Within OFR2, Y₂Ni₃P₄ (P4̄m2, no. 115) (remark: doubtful: it includes the strain energy of another functional's geometry) is found to have a heat of formation of -1.1 eV/atom. Within r²SCAN, Mg₂GaAl₂ (P2/m, no. 10) is found to have a calculated E_g of 0.0 eV. ZnPtSb (F-43m) was studied in PBEsol, where its lowest zone-center optical phonon frequency (negative if imaginary) equals 133.3 cm-1, its electron-phonon coupling constant λ equals 0.460 and its electronic mean free path ℓ at 300 K equals 10.10 nm. FeCd₂ (Cmcm, no. 63) was studied in LDA, where its net magnetic moment μ equals 0.8 μ_B/atom. Within r²SCAN, HfPbO₄ (I4₁md, no. 109) (remark: doubtful) is found to have a ρ of 9.361 g/cm^3 and a mean NN distance of 2.098 Å. AgZn₂AlSe₄ (I4̄2m, no. 121) was studied in HSE06, where its calculated E_g^dir equals 2.216 eV. Experimentally, LiCaN (Pnma) has a formation enthalpy of -217 kJ/mol, or -0.749 eV/atom (powder, high-temperature oxide melt drop solution calorimetry). LiCaN (P4₂/mmc, no. 131) was studied in r²SCAN, where its heat of formation equals -0.8 eV/atom. Y₄BiP₂Se (P2/m, no. 10) was studied in PBEsol (remark: without LO-TO splitting), where its ω_max(Γ) equals 298 cm-1. When Bi2O2Se (I4/mmm) is measured, the thermal conductivity is 1 W/(m K) (polycrystal, 295 K, measured total), the thermal conductivity is 1.74 W/(m K) (single crystal, in the basal plane, 300 K, frequency-domain thermoreflectance) and the thermal conductivity is 0.92 W/(m K) (single crystal, along c, 300 K, frequency-domain thermoreflectance). Within PET-OMAD-S (machine-learned potential), Bi₂O₂Se (I4/mmm, no. 139) is found to have an average κ_L at 300 K of 2.540 W m-1 K-1, a κ_L perpendicular to c at 300 K of 3.056 W m-1 K-1, a κ_L along the c axis at 300 K of 1.509 W m-1 K-1 and an isotopically pure lattice thermal conductivity κ_pure at 300 K, averaged over x, y and z of 2.558 W m-1 K-1. Rb₃WO₃F₃ (R3, no. 146) was studied in PBEsol (remark: without LO-TO splitting), where its ω_max(Γ) equals 899 cm-1. Within HISS, TiNi₅P (P4/mmm, no. 123) is found to have a lowest zone-center optical phonon frequency (negative if imaginary) of 156.5 cm-1. γ-TiAl (P4/mmm, no. 123) (-3% uniaxial strain along [001]) was studied in r²SCAN, where its N(E) within ~0.2 eV of E_F equals 0.818 states/eV per atom, its Fermi velocity averaged over the Fermi surface equals 4.011 10⁵ m/s, its E(ε) − E(0) equals 5.369 meV/atom and its uniaxial stress (tension positive) equals -3.338 GPa.